TaMoSi2C4 (space group P3m1), Sc substituting for Mo, 1 in 4 | r2SCAN | lattice constant a 3.189 angstrom | c lattice constant 10.93 angstrom | ⟨dNN⟩ (dopant site, 4-fold coordination) 2.138 angstrom | relative change in volume per atom 1.735 %
Ti4Zn (space group I4/mmm) | r2SCAN | lattice constant a 2.883 angstrom | c lattice constant 19.92 angstrom
ScClI2 (space group C2/m), sulfur dopant on an iodine site (S_I), 25% S | r2SCAN+D3(BJ) | lattice constant a 6.792 angstrom | b 11.79 angstrom | c lattice constant 6.907 angstrom | ⟨dNN⟩ (dopant site, 2-fold coordination) 2.424 angstrom | relative change in volume per atom -13.94 %
TiAu2 (space group I4/mmm), hafnium dopant on a titanium site (Hf_Ti), 1 in 9 | r2SCAN | lattice constant a 3.450 angstrom | c lattice constant 8.599 angstrom | ⟨dNN⟩ (dopant site, 10-fold coordination) 2.847 angstrom | relative change in volume per atom 1.118 %
RuRhCo (space group P3m1) | PBEsol | lattice constant a 2.625 angstrom | c lattice constant 6.311 angstrom
Tl2Pb2Se3 (space group P-1), indium dopant on a lead site (In_Pb), 1 in 8 | PBEsol | lattice constant a 4.261 angstrom | b 6.772 angstrom | c lattice constant 7.466 angstrom | ⟨dNN⟩ (dopant site, 5-fold coordination) 2.864 angstrom | relative change in volume per atom -0.742 %
Sc4ZrN4 (space group I4/m) | r2SCAN | lattice constant a 7.195 angstrom | c lattice constant 4.498 angstrom
hexagonal WN (space group P-6m2), chromium dopant on a tungsten site (Cr_W), 1 in 18 | r2SCAN | lattice constant a 2.853 angstrom | c lattice constant 2.877 angstrom | relative change in volume per atom -0.426 %
SrVSi2O7 (space group Cmcm), P substituting for O (site 4 of 4), 1 in 28 | r2SCAN | lattice constant a 5.362 angstrom | b 15.05 angstrom | c lattice constant 7.065 angstrom | average distance from the dopant site to its nearest neighbor 2.143 angstrom | relative change in volume per atom 4.562 %
In4Ga4PSb7 (space group Pm), germanium dopant on a gallium site (Ge_Ga) (site 1 of 4), 1 in 8 | r2SCAN | lattice constant a 6.265 angstrom | b 4.446 angstrom | c lattice constant 17.75 angstrom | ⟨dNN⟩ (dopant site, 4-fold coordination) 2.724 angstrom | relative change in volume per atom 0.958 %
AuInSn (space group Cm), lead dopant on an indium site (Pb_In) (site 2 of 4), 1 in 12 | PBEsol | lattice constant a 8.055 angstrom | b 4.646 angstrom | c lattice constant 15.75 angstrom | ⟨dNN⟩ (dopant site, 4-fold coordination) 2.944 angstrom | relative change in volume per atom 0.745 %
Cd4OF6 (space group P4_2/nmc) | r2SCAN | lattice constant a 7.505 angstrom | c lattice constant 5.417 angstrom [experimental value: a = 7.499, c = 5.406 Å (293 K, diffraction)]